DFT results

compound & symmetry & case & method & remark & result & experiment \\
\hline
Ca$_{3}$SiF$_{2}$ & #63 & - & PBEsol & - & K$_{0}$ 46 GPa & - \\
TlSnBr$_{3}$ & #148 & - & r2SCAN0 & - & calculated E$_{g}$ 3.9 eV & - \\
ZrPtNi$_{4}$ & #216 & at a pressure of 2.5 GPa & PET-OMat-S (machine-learned potential) & - & average volume per atom 13 Å³/atom & - \\
In$_{2}$SnBi$_{2}$ & #12 & - & PET-OMat-S (machine-learned potential) & without LO-TO splitting & highest phonon wavenumber at q = 0 (without LO–TO splitting) 101 cm⁻¹ & - \\
Zn2SSe & I-42d & +1% biaxial strain in the (110) plane & BLYP & - & average volume per atom 23 Å³/atom & - \\
Li$_{3}$RhO$_{4}$ & #65 & -2% (010) biaxial strain & r2SCAN+D3(BJ) & - & maximum atom-resolved spin moment 0.910 Bohr magnetons; ΔE vs. the undeformed cell 4.677 meV/atom; average in-plane normal stress (+ tensile, − compressive) -4.575 GPa & - \\
TaZrMo$_{2}$P$_{4}$ & #25 & at the lattice parameters of TaNbMo$_{2}$P$_{4}$ & PBEsol & - & electronic density of states near the Fermi level (within about 0.2 eV) 0.332 states/eV per atom & - \\
InGaN$_{2}$ & #160 & - & PBEsol & - & lowest zone-center optical phonon frequency (negative if imaginary) 62.65 cm⁻¹ & - \\
Ca$_{3}$SeTe$_{2}$ & #164 & - & PBEsol+D3(BJ) & - & effective mass of electrons 0.37 mₑ & - \\
Ba$_{2}$MgS$_{2}$Br$_{2}$ & #139 & +2% (100) biaxial strain & PET-OMat-S (machine-learned potential) & - & average volume per atom 31 Å³/atom & - \\
hcp Zn & P63/mmc & started as Cmcm & PBEsol & - & resistivity ρ at 300 K 5 uOhm cm & resistivity = 5.92 μΩ cm (hcp, 293 K) \\
KNaTe & #189 & - & BEEF-vdW & - & average volume per atom 35 Å³/atom & KNaTe (Pnma): volume = 33.78 Å³/atom (diffraction) \\
Sr$_{2}$SH$_{2}$ & #164 & - & r²SCAN & - & average volume per atom 21 Å³/atom & - \\
LaY$_{5}$Al$_{4}$ & #123 & - & PET-OMat-S (machine-learned potential) & - & lowest zone-center optical phonon frequency (negative if imaginary) 52.58 cm⁻¹ & - \\
TiAg$_{5}$ & #123 & - & WC & - & calculated E$_{g}$ 0.0 eV & - \\
Mg$_{6}$SO$_{3}$Se$_{2}$ & #1 & - & r2SCAN+rVV10 & - & average volume per atom 17 Å³/atom & - \\
Ba2AlInO5 & Fmm2 & - & SevenNet-l3i5 (machine-learned potential) & - & highest phonon frequency at q = 0 for the cell used in the calculation 761.0 cm⁻¹ & - \\
Ca$_{2}$LaAgF$_{8}$ & #139 & - & r²SCAN & without LO-TO splitting & highest phonon wavenumber at q = 0 (without LO–TO splitting) 421 cm⁻¹ & - \\
LaZnAl & #44 & - & r²SCAN & - & electronic density of states near the Fermi level (within about 0.4 eV) 0.516 states/eV per atom & - \\
Ta2WMoP4 & P-6m2 & - & vdW-DF2 & - & formation energy per atom -0.5 eV atom⁻¹ & - \\
Mg$_{2}$SeBr$_{2}$ & #164 & - & PET-OMAD-S+D3(BJ) (machine-learned potential) & - & lowest zone-center optical phonon frequency (negative if imaginary) 67.20 cm⁻¹; lattice thermal conductivity at 300 K, averaged over x, y and z 3.981 W/(m K); κ$_{L}$ (⊥ c, 300 K) 5.379 W/(m K); κ$_{L}$,c(300 K) 1.183 W/(m K); lattice thermal conductivity (κ$_{xx}$ + κ$_{yy}$ + κ$_{zz}$)/3 at 300 K with one isotope per element 4.043 W/(m K) & - \\
Ga$_{3}$AlPN$_{3}$ & #6 & [100] axis strained uniaxially by +0.8% & HISS & - & average volume per atom 13 Å³/atom & - \\
Mo$_{2}$RuNi & #25 & - & PET-OMat-S (machine-learned potential) & without LO-TO splitting & highest phonon wavenumber at q = 0 (without LO–TO splitting) 220 cm⁻¹ & - \\
rock-salt baria & #225 & - & PBEsol & - & average volume per atom 21 Å³/atom & - \\